DFT results

At the PBEsol level, TiTaSi4 [F222] shows a formation energy from the elements of -0.63 eV/atom.

According to PET-OMat-S (machine-learned potential), hexagonal AuAgBa2P2 [P-6m2] has a formation energy from the elements of -0.81 eV/atom.

At the PBE+D3(BJ) level, Bi2As2Se3Te3 [Cm] shows a formation energy from the elements of -0.10 eV/atom.

At the PBE level, Dy2Fe14Al3 [R-3m] shows a formation energy from the elements of -0.11 eV/atom.

At the PBEsol level, monoclinic ordered W0.25Mo0.75Si2 [C2/m] shows a formation energy from the elements of -0.57 eV/atom.

At the PBEsol level, Ti2SiPb [P-6m2] shows a formation energy from the elements of -0.21 eV/atom.

According to PET-OMat-S (machine-learned potential), orthorhombic ZrWN2 [Pmma] has a formation energy from the elements of -0.82 eV/atom.

At the r2SCAN+rVV10 level, monoclinic Ga2In4As3Sb3 [C2] (remark: doubtful: it includes the strain energy of another functional's geometry) shows a formation energy from the elements of -0.27 eV/atom.

At the PET-OMAD-S (machine-learned potential) level, orthorhombic Al8NbTa2Ti [Imm2] shows a formation energy from the elements of -0.32 eV/atom.

At the PBE level, cubic perovskite SnPbO3 [Pm-3m] shows a formation energy from the elements of -1.32 eV/atom.

According to PBE, tetragonal WHg2O4 [I4/mmm] has a formation energy from the elements of -1.10 eV/atom. Measurements on WHg2O4 (phase not stated) find a formation enthalpy of -958 kJ/mol (298 K).

At the optB88-vdW level, trigonal ZrSi5C3Ge3 [P3m1] (remark: doubtful: it includes the strain energy of another functional's geometry) shows a formation energy from the elements of 0.10 eV/atom.

According to SCAN, W3MoGe2Si6 [C2/m] (remark: doubtful: it includes the strain energy of another functional's geometry) has a formation energy from the elements of -0.23 eV/atom.

According to rev-vdW-DF2, AlB2N3 [Amm2] has a formation energy from the elements of -1.04 eV/atom.

According to PET-OMAD-S (machine-learned potential), cubic SnAg2Br6 [Fm-3m] has a formation energy from the elements of -0.31 eV/atom.

According to PET-OMat-S (machine-learned potential), WMo3Se8 [Pmm2] (remark: doubtful: it includes the strain energy of another functional's geometry) has a formation energy from the elements of -0.64 eV/atom.

According to PBE, tetragonal Sn3TiO6 [P4/mmm] (remark: doubtful: it includes the strain energy of another functional's geometry) has a formation energy from the elements of -1.68 eV/atom.

According to rSCAN, NiPt [Imm2] (remark: doubtful: it includes the strain energy of another functional's geometry) has a formation energy from the elements of -0.09 eV/atom. Measurements on NiPt (P4/mmm) find a formation enthalpy of -19 kJ/mol (298 K, calorimetry).

According to MACE-MPA-0 (machine-learned potential), tetragonal GaFe3Mn3Ge [P4mm] has a formation energy from the elements of -0.07 eV/atom.

According to PBE, monoclinic CrZrHf2C4 [C2/m] has a formation energy from the elements of -0.60 eV/atom.

According to PBE, orthorhombic WHfO5 [Pmc21] (remark: doubtful: it includes the strain energy of another functional's geometry) has a formation energy from the elements of -2.47 eV/atom.

According to LDA, trigonal SnWTe4 [P3m1] (remark: doubtful: it includes the strain energy of another functional's geometry) has a formation energy from the elements of 0.18 eV/atom.

At the PBE level, cubic Ge3TiO8 [P-43m] (remark: doubtful: it includes the strain energy of another functional's geometry) shows a formation energy from the elements of -1.44 eV/atom.

According to LDA, In3CuSn [Cm] (remark: doubtful: it includes the strain energy of another functional's geometry) has a formation energy from the elements of 0.12 eV/atom.